- Cu2InAlO4 (P2/c), (001) surface: r2SCAN E_surf 0.83 J/m2
- ZnFe5O9 (P-1, no. 2): r2SCAN+U enthalpy of formation -1.60 eV atom⁻¹
- RuOsP4 (P2/m), (101) surface: r2SCAN+rVV10 E_surf 2.28 J/m2
- orthorhombic perovskite strontium hafnate (Pnma, no. 62), chlorine interstitial defect (Cl_i): the study of a defect (r2SCAN, against HSE06's band edges) defect formation energy for a midgap Fermi level, minimized over the allowed atomic chemical potentials 4.36 eV, formation energy of interstitial Cl at mid-gap, referenced to elemental Cl 2.96 eV
- OsSbSe(001) surface (P21/c, no. 14): r2SCAN+rVV10 E_surf 1.50 J/m2
- Pt2FeAl (P4/mmm, no. 123): r2SCAN volumetric mass density 13.89 g/cm^3, decomposition energy ΔE_d (compound minus competing phases) 46 meV/atom, E_coh 5.58 eV atom⁻¹, DOS at E_F 0.24 per eV per atom
- ScAlTeO6 (P42nm, no. 102): r2SCAN+rVV10 volume per atom 10.6 Å^3/atom
- TlNbO3 (P4mm): r2SCAN+rVV10 volumetric mass density 7.56 g/cm^3, decomposition energy ΔE_d (compound minus competing phases) 44 meV/atom, E_coh 5.85 eV atom⁻¹
- B2 ZrCo (Pm-3m): r2SCAN G 67 GPa, Young's modulus of elasticity 173 GPa; vs experiment: shear modulus = 49.2 GPa (polycrystal, 296 K, ultrasonic), Young's modulus = 132 GPa (polycrystal, 296 K, ultrasonic)
- LiGeSiN3 (Cc, no. 9): r2SCAN+rVV10 volume per atom 10.1 Å^3/atom
- Mg9Zn2O10(OH)F (R-3m, no. 166): r2SCAN+rVV10 volume per atom 9.2 Å^3/atom
- Hf7WO16(100) surface (P1, no. 1): r2SCAN E_surf 1.46 J/m2
- TlSe-type InGaSe2 (I4/mcm, no. 140): r2SCAN+rVV10 volumetric mass density 5.62 g/cm^3, decomposition energy ΔE_d (compound minus competing phases) 86 meV/atom, E_coh 3.35 eV atom⁻¹
- YScMg14 (F-43m, no. 216): r2SCAN volumetric mass density 2.09 g/cm^3, decomposition energy ΔE_d (compound minus competing phases) 34 meV/atom, E_coh 2.01 eV atom⁻¹, DOS at E_F 0.60 per eV per atom
- LaCuAl3 (P4/nmm): r2SCAN (remark: the magnetic order is undecided) largest atom-resolved magnetic moment 0.15 μB, volume magnetization μ_0M 0.06 T, unsigned degree of spin polarisation at E_F 32 %
- La6SnTe7 (P21), (102) surface: r2SCAN (remark: on (102), next to La and Sn) energy barrier for H2 dissociation from the molecularly adsorbed state (r²SCAN) 0.10 eV, r2SCAN TS energy for H2 dissociation relative to the gas-phase molecule and clean surface -0.10 eV, energy of dissociatively adsorbed H2 with adjacent fragments, using the r²SCAN functional -0.60 eV